{"compound": "HfSeTe", "space_group": "P2/m", "system": "[100] axis strained by +2.4%, remaining dimensions unchanged", "method": "PBE0", "calculated VBM–CBM gap [eV]": 0.00}
{"compound": "N₈PbSi₅", "space_group": "Pm", "method": "DFT-PBE", "remark": "doubtful", "directionally averaged hole effective mass (harmonic mean) [m0]": 1.970}
{"compound": "Mo₂SSe₂Te", "space_group": "P3m1", "system": "(0001) in-plane biaxial strain of +0.8%", "method": "PBE0@PBE", "calculated smallest direct gap [eV]": 1.981}
{"compound": "CoSiV", "space_group": "F4̄3m", "method": "DFT-PBEsol", "directionally averaged hole effective mass (harmonic mean) [m0]": 0.693}
{"compound": "WPtSe2Te2", "space_group": "P3m1", "method": "optB88-vdW", "remark": "doubtful: it includes the strain energy of another functional's geometry", "ΔHf [eV atom⁻¹]": -0.02}
{"compound": "AsSbSeTe₂", "space_group": "R3m", "method": "DFT (LDA)", "ΔHf [eV atom⁻¹]": -0.12}
{"compound": "N₂TaTi", "space_group": "P6̄", "method": "LAK", "remark": "doubtful: it includes the strain energy of another functional's geometry", "ΔHf [eV atom⁻¹]": -1.41}
{"compound": "MoNbS₄", "space_group": "Pmma", "system": "at a pressure of 2 GPa", "method": "PBE+D3(BJ)", "calculated VBM–CBM gap [eV]": 0.00}
{"compound": "B₆N₅P", "space_group": "R3", "system": "(0001) in-plane biaxial strain of -2.4%", "method": "DFT-PBEsol", "electron effective mass m* [m0]": 0.40}
{"compound": "Al₂CaHfO₆", "space_group": "Imm2", "system": "-1.2% [100] uniaxial strain", "method": "PET-OMAD-S (machine-learned potential)", "mean atomic volume [Å3/atom]": 9.8}
{"compound": "CoCu₃Ni₂P₃", "space_group": "Amm2", "method": "DFT-PBE", "mean atomic volume [Å3/atom]": 11.9}
{"compound": "In3GaO6", "space_group": "R3", "system": "-1.6% biaxial strain in the (0001) plane", "method": "DFT-PBEsol", "lattice constant a [Å]": 5.294, "c [Å]": 14.42, "ρ [g cm⁻³]": 7.261, "⟨dNN⟩ [Å]": 2.033, "minimum first-shell coordination distance d_min of O [Å]": 1.958, "longest O bond length in the first coordination shell [Å]": 2.257}
{"compound": "Ni₃PbS₂Sn", "space_group": "R3̄m", "system": "(0001) in-plane biaxial strain of +1%", "method": "DFT-r2SCAN", "mean density of states in a window of roughly ±0.2 eV centred on EF [states/eV per atom]": 0.505, "E(ε) − E(0) [meV per atom]": 1.117, "mean in-plane stress (negative in compression) [GPa]": 1.063}
{"compound": "In₂SeTe", "space_group": "P4/mmm", "method": "TPSS", "ΔHf [eV atom⁻¹]": -0.19}
{"compound": "zinc-blende GaAs", "space_group": "F-43m", "method": "MACE-MPA-0 (machine-learned potential)", "Voigt–Reuss–Hill shear modulus [GPa]": 33.21, "E_VRH [GPa]": 85.07, "elastic tensor component C11 [GPa]": 91.99, "elastic tensor component C12 [GPa]": 50.91, "elastic tensor component C44 [GPa]": 45.84, "Poisson's ratio (Hill)": 0.281, "measured": "shear modulus 46.6 GPa, Young's modulus 116 GPa, C11 118.1 GPa, C12 56.6 GPa (zincblende), C44 59.4 GPa (at room temperature, on a single crystal), Poisson's ratio 0.24"}
{"compound": "Pb5S2SeTe2", "space_group": "R3m", "method": "DFT-PBEsol", "electron effective mass m* [m0]": 0.66}